Simulation summary

[MACE-MPA-0 (machine-learned potential)] ScGa2AlO6 in Cm, no. 8 (remark: without LO-TO splitting): highest optical phonon frequency at Γ = 727 1/cm
[PET-OMat-S (machine-learned potential)] Zn4Ga7Al in Amm2, no. 38 (remark: without LO-TO splitting): highest optical phonon frequency at Γ = 219 1/cm
[PET-MAD-S 1.6+D3(BJ) (machine-learned potential)] marcasite FeS2 in Pnnm, +1.6% uniaxial strain along [001], other dimensions held (remark: without LO-TO splitting): highest optical phonon frequency at Γ = 453 1/cm; vs experiment: unstrained FeS2 (Pnnm): highest zone-centre phonon = 455 cm⁻¹ (Raman scattering)
[PBEsol] Al3As2Sb in Imm2, no. 44, uniaxial strain ε = +1.6% along [100] (remark: without LO-TO splitting): highest optical phonon frequency at Γ = 348 1/cm
[PBEsol] tetragonal barium titanate in P4mm, no. 99, shear strain of +3.6% between the [110] and [001] directions (remark: without LO-TO splitting): highest optical phonon frequency at Γ = 543 1/cm; vs experiment: unstrained BaTiO3 (tetragonal perovskite, P4mm): highest zone-centre phonon = 520 cm⁻¹ (powder, 300 K, Raman spectroscopy)
[r2SCAN] cristobalite-type boron phosphate, under biaxial strain of +0.75% in the (001) plane (remark: without LO-TO splitting): highest optical phonon frequency at Γ = 1132 1/cm
[PET-OMat-S (machine-learned potential)] hexagonal diamond Sn in P63/mmc, -3% biaxial strain in the (11-20) plane, other dimensions held (remark: without LO-TO splitting): highest optical phonon frequency at Γ = 196 1/cm; vs experiment: unstrained Sn (beta-Sn, body-centred tetragonal, I41/amd): highest zone-centre phonon = 125.1 cm⁻¹ (300 K, Raman scattering)
[PET-MAD-S 1.6 (machine-learned potential)] Mg5HgS3Te3 in P3m1, no. 156 (remark: without LO-TO splitting): highest optical phonon frequency at Γ = 378 1/cm
[revPBE] AlB2-type zirconium diboride (remark: without LO-TO splitting): highest optical phonon frequency at Γ = 762 1/cm
[PET-OMAD-S (machine-learned potential)] Sn3Al in P4/mmm (remark: without LO-TO splitting): highest optical phonon frequency at Γ = 189 1/cm
[PBE] Mg3ZnO4 in Pm-3m, +1% uniaxial strain along [110], other dimensions held (remark: without LO-TO splitting): highest optical phonon frequency at Γ = 504 1/cm
[r2SCAN] KLaHfO4 in P4/nmm, no. 129 (remark: without LO-TO splitting): highest optical phonon frequency at Γ = 763 1/cm
[MACE-MPA-0 (machine-learned potential)] VNbC2 in P-6m2, no. 187 (remark: without LO-TO splitting): highest optical phonon frequency at Γ = 565 1/cm
[EAM (force field)] L10 NiCu in P4/mmm, +1.5% biaxial strain in the (100) plane (remark: without LO-TO splitting): highest optical phonon frequency at Γ = 262 1/cm
[PBEsol] Al3AsBi2 in P3m1, no. 156 (remark: without LO-TO splitting): highest optical phonon frequency at Γ = 340 1/cm
[LDA] SrPbSe2 in R-3m, no. 166 (remark: without LO-TO splitting): highest optical phonon frequency at Γ = 149 1/cm
[PBEsol] BAlN2 in P-4m2 (remark: without LO-TO splitting): highest optical phonon frequency at Γ = 939 1/cm
[LDA] ZrBeSi in P63/mmc, no. 194, under biaxial strain of -1% in the (11-20) plane (remark: without LO-TO splitting): highest optical phonon frequency at Γ = 706 1/cm
[PET-MAD-S 1.6 (machine-learned potential)] CuCd2GaS4 in I-42m, no. 121, under biaxial strain of -1.2% in the (100) plane (remark: without LO-TO splitting): highest optical phonon frequency at Γ = 331 1/cm
[r2SCAN] GaP (gallium phosphide) in P63mc, no. 186, keeping the GaAs lattice (remark: without LO-TO splitting): highest optical phonon frequency at Γ = 328 1/cm; vs experiment: unstrained GaP (zinc blende, F-43m): highest zone-centre phonon = 367 cm⁻¹ (Raman spectroscopy)
[PBE] gallium antimonide-I (remark: without LO-TO splitting): highest optical phonon frequency at Γ = 209 1/cm; vs experiment: highest zone-centre phonon = 226 cm⁻¹ (by Raman scattering, on a bulk sample)
[PET-MAD-S 1.6 (machine-learned potential)] Cs2PbF6 in Fm-3m, no. 225 (remark: without LO-TO splitting): highest optical phonon frequency at Γ = 529 1/cm
[SevenNet-l3i5 (machine-learned potential)] W3CoGe2Si6 in C2/m, no. 12 (remark: without LO-TO splitting): highest optical phonon frequency at Γ = 453 1/cm
[PET-MAD-S 1.6 (machine-learned potential)] In2AlP2Sb in I-4m2 (remark: without LO-TO splitting): highest optical phonon frequency at Γ = 383 1/cm